RPBE gives an AuCoSe<sub>4</sub>(0 1 0) slab in P2<sub>1</sub>/c (12.0 Å thick film) a work function Φ of 4.9 eV.
DFT-LDA gives a hafnium germanate(1 0 0) slab in Cmmm (9.7 Å thick film) a valence band maximum below the vacuum level of 8.0 eV.
optB88-vdW gives a MoGeSi(0 0 1) slab in Cmcm (7.0 Å thick film) a D(E) averaged from about 0.2 eV below to about 0.2 eV above E<sub>F</sub> of 0.702 states/eV per atom.
DFT (PBEsol) gives a FeCoBaAs<sub>2</sub>(1 0 0) slab in I-4m2 (3.9 Å thick film) (remark: doubtful) a D(E) averaged from about 0.2 eV below to about 0.2 eV above E<sub>F</sub> of 1.595 states/eV per atom.
DFT (PBEsol) predicts that Zn<sub>2</sub>HgCd<sub>2</sub>S<sub>5</sub> in R3m has a mean atomic volume of 23 Å³ per atom.
DFT (PBEsol) predicts that ThPd4Al8 in C2/m has a D(E) averaged from about 0.4 eV below to about 0.4 eV above E<sub>F</sub> of 0.342 states/eV per atom.
When Ge2SSe (alloy, Pnma) is measured, the ionisation energy is 5.6 eV (XPS). rev-vdW-DF2 predicts that a sheet of Ge2SSe in P21/m (2 layers) has a valence band maximum below the vacuum level of 4.9 eV.
MACE-MPA-0 (machine-learned potential) predicts that a neutral H interstitial in GaP in R-3m (28-atom cell, Ga-rich) has a defect formation enthalpy ΔH<sub>f</sub> of 0.3 eV.
r2SCAN meta-GGA predicts that a neutral Ta vacancy in TaWC in P3m1 (27-atom cell) has an average outward movement of the atoms coordinating the defect site of 0.030 Å and a displacement d<sub>max</sub> of the most displaced host atom of 0.078 Å.
DFT (PBEsol) predicts that Sb incorporated on the Zn sublattice (SbZn) (site 2 of 2) in ZnCdTe<sub>2</sub> in P1 (sublattice concentration 1/8) has a theoretical energy gap between occupied and unoccupied states of 0.114 eV.
PET-OMAD-S (machine-learned potential) gives a neutral missing Pt atom (VPt) (next to 3 Se and 3 Te) in Pt<sub>3</sub>Se<sub>4</sub>Te<sub>2</sub> in P-3m1 (relative to the pure elements, supercell of 36 atoms) (remark: doubtful: it includes the strain energy of another functional's geometry) a defect formation enthalpy ΔH<sub>f</sub> of 2.2 eV.
r2SCAN meta-GGA predicts that a neutral missing Al atom (VAl) in galaxite (manganese aluminum oxide) (periodic cell with 28 atoms) has an average outward movement of the atoms coordinating the defect site of 0.247 Å and a displacement d<sub>max</sub> of the most displaced host atom of 0.356 Å.
r2SCAN meta-GGA gives BaCs<sub>4</sub>Br<sub>6</sub> in R-3c a theoretical electronic band gap of 4.9 eV.
DFT (PBE) gives a nanosheet of Mo<sub>4</sub>Se<sub>4</sub>Te<sub>3</sub>S an average nearest-neighbor distance ⟨d<sub>NN</sub>⟩ of 2.586 Å, an out-of-plane distance between the outermost atoms of 3.760 Å, a lattice parameter along the a axis of 6.638 Å, a b-axis lattice constant of 12.31 Å, a mean bond length at the Te site for 3-fold coordination of 2.822 Å and a mean bond length at the S site for 3-fold coordination of 2.544 Å.
In experiments on KF (Fm-3m), the formation enthalpy is -134.5 kcal/mol (from solid metal and gaseous halogen). PBE+D3(BJ) predicts that KF in Fm-3m (remark: doubtful: it includes the strain energy of another functional's geometry) has a formation energy per atom of -2.8 eV atom⁻¹.
PBE+D3(BJ) predicts that the point defect As(S) (site 5 of 8) in trigonal Ti2WMoS8 in P3m1 (substituted fraction x = 1/24) has a substitutional energy of 2.1 eV.
DFT (PBEsol) gives a BiPbAg<sub>2</sub>Li<sub>4</sub>(11-20) slab in R3m (7.1 Å thick film) (remark: doubtful) a D(E) averaged from about 0.2 eV below to about 0.2 eV above E<sub>F</sub> of 0.402 states/eV per atom.
DFT (PBEsol) predicts that B<sub>2</sub>NAs in Cm has a mean bond length at the As site for 4-fold coordination of 1.999 Å.
DFT (PBEsol) gives a (001) film of Fe (about 14 Å thick) (remark: doubtful) a net magnetization of 1.2 μ_B/atom.
r2SCAN meta-GGA gives CaCu5-type Cu<sub>5</sub>Sr a formation energy per atom of 0.0 eV atom⁻¹.
r2SCAN+D3(BJ)-ATM gives a (001) film of ZrSiO4 (about 13 Å thick) a CBM depth below vacuum of 3.2 eV.
GFN1-xTB (tight binding) predicts that a neutral Nb-on-S antisite (next to 2 Mo and 1 W) in NbW2MoS8 in Pmm2 (24-atom cell) has a D(E) averaged from about 0.4 eV below to about 0.4 eV above E<sub>F</sub> of 0.589 states/eV per atom.
PET-OMAD-S+D3(BJ) (machine-learned potential) gives a GaInN<sub>2</sub>(11-20) slab in P3m1 (5.1 Å thick film) a surface energy σ of 1.8 J/m².
rVV10 gives a nanosheet of 3R-molybdenum(IV) selenide in R3m (4 ML) an electron effective mass of 0.64 m_0.
DFT (PBEsol) predicts that Al substituting for Ge (site 1 of 2) in Ge3Si3N8 in C2 (1 in 6) has a theoretical maximum gap around the Fermi energy of 2.920 eV and a theoretical energy gap between occupied and unoccupied states of 0.000 eV.
In the lab, Mo2S3Se (alloy, P63/mmc) shows an optical gap of 1.79 eV (1 layer, photoluminescence). HSE06@PBE gives a nanosheet of Mo<sub>2</sub>S<sub>3</sub>Se in P2<sub>1</sub>/m (2 ML) a theoretical electronic band gap of 1.6 eV.
DFT (PBE) gives the (010) surface of BiSeCl in Pnma (6.2 Å film) an average nearest-neighbor distance ⟨d<sub>NN</sub>⟩ of 2.670 Å, a separation of the film's two opposite outermost atomic planes of 4.139 Å and a shortest interatomic contact of 2.564 Å.
Stillinger-Weber (force field) predicts that a nanosheet of W<sub>3</sub>Te<sub>5</sub>Se (remark: doubtful: the cell and its end members may not have kept one structure) has an alloy formation energy referenced to the corresponding WTe<sub>2</sub> and WSe<sub>2</sub> sheets of 12.52 meV per atom.
DFT (PBE) gives NaKSiAs<sub>2</sub> in C2 a theoretical electronic band gap of 0.9 eV.
HSE06@PBE predicts that a SnSi<sub>5</sub>(0 1 0) slab in Imm2 (5.9 Å layer with hydrogen surface passivation) has a CBM depth below vacuum of 2.9 eV.
GLLB-SC gives BiSbS3 in Cm an electron effective mass of 0.32 m_0.
HSE06 hybrid DFT gives the (010) surface of Mg2ZnO3 in Immm (8.6 Å film) a theoretical E<sub>g</sub> (direct) of 3.937 eV.